Compound	Space group	Case	Functional	Remark	Result	measured
monoclinic As1 Ga5 Sb4	Cm, no. 8	-	DFT-PBEsol	-	elastic-constant Debye temperature TD 266.0 K	-
orthorhombic Ir5 Mo1	Cmmm, no. 65	-	r²SCAN+SOC	doubtful: it includes the strain energy of another functional's geometry	ΔHf -0.21 eV atom⁻¹	-
hexagonal Co1 Mo1 N2	P63/mmc, no. 194	-	SevenNet-0 (machine-learned potential)	-	lowest zone-center optical phonon frequency (negative if imaginary) -168.5 1/cm	-
MgZn3O4	P3m1	-	DFT (LDA)	-	theoretical band gap Eg 1.16 eV	MgZn3O4 (alloy, P63mc): band gap 3.83 eV (film, optical absorption)
tetragonal Co1 Rh1 Sc1 Si2	I-4m2, no. 119	-	SevenNet-l3i5 (machine-learned potential)	-	lowest zone-center optical phonon frequency (negative if imaginary) 136.9 1/cm	-
half-Heusler ZrPdSn	-	+2% (111) biaxial strain, out-of-plane dimension fixed	DFT-r2SCAN	without LO-TO splitting	highest optical phonon frequency at Γ 185 1/cm	-
monoclinic As2 Bi1 Sc1 Se4 Te2	Cm, no. 8	-	MS0	-	electron effective mass m* 0.21 m_0	-
C54 titanium digermanide	-	[001] axis strained by -1.5%, remaining dimensions unchanged	DFT-PBEsol	without LO-TO splitting	highest optical phonon frequency at Γ 338 1/cm	-
Sr3SSe2	P-3m1	-	LMBJ	-	theoretical band gap Eg 3.23 eV	-
rhombohedral Al4C3	R-3m	+1% biaxial strain in the (10-10) plane	DFT-PBEsol	without LO-TO splitting	highest optical phonon frequency at Γ 832 1/cm	unstrained Al4C3 (R-3m): highest zone-centre phonon 864.4 cm⁻¹ (powder, Raman)
rhombohedral Al7 As2 Sb5	R3m, no. 160	ε_[11-20] = -2%, uniaxial	SCAN	-	theoretical band gap Eg 0.61 eV	-
tetragonal Ba2 Cs1 F5	I4/mmm, no. 139	-	DFT-r2SCAN	without LO-TO splitting	highest optical phonon frequency at Γ 328 1/cm	-
tetragonal Ag1 Ga6 Zn1	P4/mmm, no. 123	-	DFT-PBEsol	-	electronic DOS in a window of about ±0.2 eV centered on the Fermi energy 0.332 states/eV per atom	-
tetragonal Ca1 Ir2 Pb1 Si1	I4mm, no. 107	-	N12	-	lowest zone-center optical phonon frequency (negative if imaginary) 91.36 1/cm	-
monoclinic Hg1 Se4 Zn3	Cm, no. 8	-	AM05+U	doubtful: it includes the strain energy of another functional's geometry	energy of mixing ΔE_mix (reference states: ZnSe and HgSe, both in space group P63mc) 22.46 meV atom⁻¹	-
cubic Pt3 W1	Pm-3m, no. 221	-	AM05	without LO-TO splitting	highest optical phonon frequency at Γ 163 1/cm	-